tetragonal ScZrTi2P2 (scandium zirconium titanium phosphide) (space group I4mm), Ti_i^{0}, 30-atom cell by DFT (PBEsol) => density of electronic states g(E) within roughly 0.4 eV on either side of the Fermi level 0.750 states/eV per atom
L10 VPt by hybrid DFT (HSE06) => density of electronic states g(E) within roughly 0.4 eV on either side of the Fermi level 0.469 states/eV per atom
monoclinic NbTe3 (niobium telluride) (space group P21/m) by rev-vdW-DF2 => density of electronic states g(E) within roughly 0.4 eV on either side of the Fermi level 0.535 states/eV per atom
tetragonal intermetallic Sr2Ag3GaAl4 (space group P-4m2) by DFT (r2SCAN) => density of electronic states g(E) within roughly 0.4 eV on either side of the Fermi level 0.429 states/eV per atom
hexagonal intermetallic WAl5 (space group P6322), Co_W, 12.5% Co by DFT (r2SCAN) => density of electronic states g(E) within roughly 0.4 eV on either side of the Fermi level 0.222 states/eV per atom
ε-Ti2N (space group P42/mnm) by optB88-vdW => density of electronic states g(E) within roughly 0.4 eV on either side of the Fermi level 0.535 states/eV per atom
orthorhombic intermetallic CaRu2Ga3 (space group Cmcm) by hybrid DFT (HSE06) => density of electronic states g(E) within roughly 0.4 eV on either side of the Fermi level 0.418 states/eV per atom
orthorhombic intermetallic AuCu5Zn2 (space group Pbam), V_Zn^{0}, 32-atom cell by rMS-RPBEl => density of electronic states g(E) within roughly 0.4 eV on either side of the Fermi level 0.297 states/eV per atom
monoclinic intermetallic TiIrAu (space group C2/m), Ag_Ir, 1 in 12 by hybrid DFT (HSE06) => density of electronic states g(E) within roughly 0.4 eV on either side of the Fermi level 0.348 states/eV per atom
rhombohedral Sc8C3N (space group R-3m) by HSE12s => density of electronic states g(E) within roughly 0.4 eV on either side of the Fermi level 0.348 states/eV per atom
tetragonal ordered Hf0.2Ti0.8C (space group I4/m) by r²SCAN+SOC => density of electronic states g(E) within roughly 0.4 eV on either side of the Fermi level 0.137 states/eV per atom
CaPtSiGe2 (space group I4mm) by DFT (PBEsol) => density of electronic states g(E) within roughly 0.4 eV on either side of the Fermi level 0.318 states/eV per atom
cubic intermetallic Pt7Sn (space group Fm-3m), Sb_Sn, 1 in 4 by r²SCAN+SOC => density of electronic states g(E) within roughly 0.4 eV on either side of the Fermi level 0.898 states/eV per atom
trigonal Ti2Mo2S5Se3 (space group P3m1), V_Se^{0} (site 1 of 3), 36-atom cell by GFN1-xTB (tight binding) (remark: doubtful: it relaxed to a cell whose proportions differ from the given one's by over 8%) => density of electronic states g(E) within roughly 0.4 eV on either side of the Fermi level 0.536 states/eV per atom
TiPdZn2 (space group F-43m), neutral Ti vacancy, 32-atom cell by WC => density of electronic states g(E) within roughly 0.4 eV on either side of the Fermi level 0.583 states/eV per atom
tetragonal intermetallic MgTaIr2 (space group P4/mmm) by DFT (PBEsol) => density of electronic states g(E) within roughly 0.4 eV on either side of the Fermi level 0.568 states/eV per atom
MnCu2Al Heusler alloy (space group Fm-3m) by vdW-DF-cx => density of electronic states g(E) within roughly 0.4 eV on either side of the Fermi level 0.378 states/eV per atom, spin polarisation in the vicinity of the Fermi level -11.41 %, maximum site-projected spin moment 3.299 Bohr magnetons; vs experiment: ordered moment 3.7 μB (for Mn, 77 K, neutron diffraction)
trigonal TaPt2S2Se4 (space group P3m1), Ta_Pt^{0} (next to 3 S and 3 Se), 36-atom cell by rVV10 => density of electronic states g(E) within roughly 0.4 eV on either side of the Fermi level 0.433 states/eV per atom
tetragonal intermetallic Ta7W (space group P-4m2) by MS-B86bl => density of electronic states g(E) within roughly 0.4 eV on either side of the Fermi level 1.045 states/eV per atom, ΔE_mix vs. Pm-3n W and Pm-3n Ta 6.525 meV per atom
FeIr3 (space group P4/mmm) by HISS => density of electronic states g(E) within roughly 0.4 eV on either side of the Fermi level 0.656 states/eV per atom, maximum site-projected spin moment 3.749 Bohr magnetons
Mn23C6 (space group Fm-3m), Sn substituting for Mn (3-fold site), 1 in 23 by DFT (PBEsol) (remark: doubtful) => density of electronic states g(E) within roughly 0.4 eV on either side of the Fermi level 1.021 states/eV per atom, spin polarisation in the vicinity of the Fermi level 3.06 %, net spin magnetization integrated over the cell 9.038 Bohr magnetons, maximum site-projected spin moment 2.300 Bohr magnetons
orthorhombic HfVZrCrN4 (space group Pmm2) by TM => density of electronic states g(E) within roughly 0.4 eV on either side of the Fermi level 0.355 states/eV per atom, spin polarisation in the vicinity of the Fermi level 6.79 %, maximum site-projected spin moment 2.492 Bohr magnetons
orthorhombic intermetallic MgPd2Au5 (space group Pbam) by AM05 => density of electronic states g(E) within roughly 0.4 eV on either side of the Fermi level 0.286 states/eV per atom
half-Heusler MgPtSn, V_Mg^{0}, 24-atom cell by DFT (PBEsol) => density of electronic states g(E) within roughly 0.4 eV on either side of the Fermi level 0.460 states/eV per atom